Calculated properties

Compound; Symmetry; Functional; Result; experiment
monoclinic K2Sr2PbO5; C2/m, monoclinic; DFT (r2SCAN); "mass per unit volume 5.42 g/cc; cohesive energy (E_coh) 4.22 eV atom⁻¹"; -
rhombohedral TiVNiBe3; R3m, rhombohedral; DFT (PBE); heat of formation -0.27 eV atom⁻¹; -
cubic potassium hexachlorotechnetate; Fm-3m, cubic; r2SCAN+rVV10; mean atomic volume 25.4 A^3/atom; -
SnSb4; R-3m; r2SCAN+rVV10; mean atomic volume 28.8 A^3/atom; -
A15 Nb3Ge; Pm-3n; DFT (r2SCAN); mean atomic volume 17.0 A^3/atom; volume 17.25 Å³/atom (diffraction)
tetragonal SrSn2BrF5; P4mm, tetragonal; hybrid DFT (HSE06); calculated min. direct gap 3.22 eV; -
rhombohedral K2B12H3I9; R3, rhombohedral; DFT (r2SCAN); mean atomic volume 26.9 A^3/atom; -
Li2B2Se5; Cmcm; DFT (r2SCAN); magnetic moment 0.00 μB/atom; -